{"compound": "SrCaY₄Ag₄Au₂", "space_group": "#44", "method": "MACE-MPA-0 (machine-learned potential)", "E_form [eV/atom]": -0.5}
{"compound": "Ta₂GeSi₃", "space_group": "#8", "method": "hybrid DFT (HSE06)", "remark": "doubtful: it includes the strain energy of another functional's geometry", "E_form [eV/atom]": -0.4}
{"compound": "Rb₂SiH₆", "space_group": "#225", "method": "DFT (PBEsol)", "E_form [eV/atom]": -0.2}
{"compound": "Ti₆Al₂P", "space_group": "#189", "method": "DFT (PBEsol)", "E_form [eV/atom]": -0.6}
{"compound": "HgIn₄Sb₄S", "space_group": "#160", "method": "DFT (LDA)", "remark": "doubtful: it includes the strain energy of another functional's geometry", "E_form [eV/atom]": -0.1}
{"compound": "Ba₂CrSbSO₅", "space_group": "#107", "method": "LAK", "remark": "doubtful: it includes the strain energy of another functional's geometry", "E_form [eV/atom]": -2.2}
{"compound": "In₄GaAsSb₄", "space_group": "#44", "method": "DFT (LDA)", "E_form [eV/atom]": -0.1}
{"compound": "Na6OS2", "space_group": "P-3m1", "method": "r2SCAN+D4", "E_form [eV/atom]": -1.3}
{"compound": "CdHgZnSe3", "space_group": "Cm", "method": "DFT (LDA)", "remark": "doubtful: it includes the strain energy of another functional's geometry", "E_form [eV/atom]": -0.4}
{"compound": "RbAgAsCl6", "space_group": "C2", "method": "DFT (r2SCAN)", "E_form [eV/atom]": -1.0}
{"compound": "NiCo4Pd", "space_group": "P2/m", "method": "DFT (LDA)", "remark": "doubtful: it includes the strain energy of another functional's geometry", "E_form [eV/atom]": 0.1}
{"compound": "Zn2SnO4", "space_group": "Cmmm", "method": "r2SCAN-L", "E_form [eV/atom]": -1.6}
{"compound": "YCo₂BSi", "space_group": "#107", "method": "DFT (r2SCAN)", "E_form [eV/atom]": -0.6}
{"compound": "HfPt", "space_group": "#51", "method": "DFT (PBEsol)", "E_form [eV/atom]": -1.0, "expt.": "HfPt (Cmcm): formation enthalpy = -226 kJ/mol, or -1.171 eV/atom (experimental value quoted from Gachon et al.)"}
{"compound": "La4TeSe3At4", "space_group": "Cm", "method": "rVV10", "E_form [eV/atom]": -1.7}
{"compound": "PbSn3Te2Se2", "space_group": "Cmmm", "method": "SG4", "E_form [eV/atom]": -0.4}
{"compound": "Ru4Zn2SnGe", "space_group": "P4/mmm", "method": "DFT (r2SCAN)", "E_form [eV/atom]": -0.1}
{"compound": "W₃Ta", "space_group": "#223", "method": "DFT (r2SCAN)", "E_form [eV/atom]": 0.1}
{"compound": "Ca₂SnO₄", "space_group": "#55", "method": "PBEsol+D3(BJ)", "E_form [eV/atom]": -2.8}
{"compound": "AuPbAs", "space_group": "#156", "method": "PET-OMAD-S (machine-learned potential)", "E_form [eV/atom]": 0.0}
{"compound": "In₃Ga₄PAs₆", "space_group": "#8", "method": "AM05", "remark": "doubtful: it includes the strain energy of another functional's geometry", "E_form [eV/atom]": -0.3}
{"compound": "PtB", "space_group": "Pnma", "method": "DFT (r2SCAN)", "remark": "doubtful: it includes the strain energy of another functional's geometry", "E_form [eV/atom]": -0.1}
{"compound": "NaK₂Cl₃", "space_group": "#139", "method": "hybrid DFT (HSE06)", "E_form [eV/atom]": -2.0}
{"compound": "YRhZn", "space_group": "#63", "method": "BEEF-vdW", "E_form [eV/atom]": -0.7}
{"compound": "TaMo7", "space_group": "I4/mmm", "method": "hybrid DFT (HSE06)", "remark": "doubtful: it includes the strain energy of another functional's geometry", "E_form [eV/atom]": -0.1}
{"compound": "Na₂YAgIBr₅", "space_group": "#1", "method": "DFT (PBEsol)", "E_form [eV/atom]": -1.5}
{"compound": "CsRbAuBi", "space_group": "#40", "method": "PET-OMAD-S (machine-learned potential)", "E_form [eV/atom]": -0.4}
{"compound": "Li₂SnI₆", "space_group": "#148", "method": "rVV10", "E_form [eV/atom]": -1.1}
{"compound": "ZrPtS₃Te", "space_group": "#156", "method": "rVV10", "E_form [eV/atom]": -0.8}
{"compound": "Ti₄GaSi", "space_group": "#97", "method": "BEEF-vdW", "E_form [eV/atom]": -0.5}
{"compound": "CuScSe₂", "space_group": "#122", "method": "hybrid DFT (HSE06)", "E_form [eV/atom]": -1.2}
{"compound": "Sc₂NiZn", "space_group": "#225", "method": "hybrid DFT (HSE06)", "remark": "doubtful: it includes the strain energy of another functional's geometry", "E_form [eV/atom]": -0.4}